Computed values

With HSEsol, we obtain for GaGe₂₆Te₂₇ in No. 225 a computed VBM–CBM gap of 0.00 eV.
With HSE06 hybrid DFT, we obtain for Rb₂Ca₂Si₂O₇ in No. 162 a computed VBM–CBM gap of 6.87 eV.
Calculations on Bi₈Cd₁₆NbSb₇O₄₈ in No. 146 with r2SCANh yield a computed VBM–CBM gap of 3.22 eV.
Calculations on BiScTe₃ in No. 160 with r2SCAN+rVV10 yield a computed VBM–CBM gap of 1.00 eV.
With r2SCAN meta-GGA, we obtain for K2SnSe3 in P21/c a computed VBM–CBM gap of 2.02 eV.
With HSE06 hybrid DFT, we obtain for CuTaS3 in Pnma a computed VBM–CBM gap of 1.13 eV. In the lab, it shows an optical gap of 1.0 eV (roughly, at an unstated temperature, by diffuse reflectance, on a powder).
With HSE06 hybrid DFT, we obtain for ordered In₁.₇₅Ga₀.₂₅TeSe₄ in No. 82 a computed VBM–CBM gap of 2.10 eV.
With HSE06 hybrid DFT, we obtain for Sm₂MgSe₄ in No. 227 (remark: 4f levels left out) a computed VBM–CBM gap of 1.92 eV.
With r2SCAN meta-GGA, we obtain for RbGe₃As₃ in No. 62 a computed VBM–CBM gap of 1.22 eV.
Calculations on MnFeP2 in Pmc21 with r2SCAN meta-GGA yield a computed VBM–CBM gap of 0.00 eV.
With revTPSS, we obtain for CaPd₆Bi in No. 123 a computed VBM–CBM gap of 0.00 eV.
Calculations on MgGaAlO4 in Imma with HSE06 hybrid DFT yield a computed VBM–CBM gap of 5.29 eV.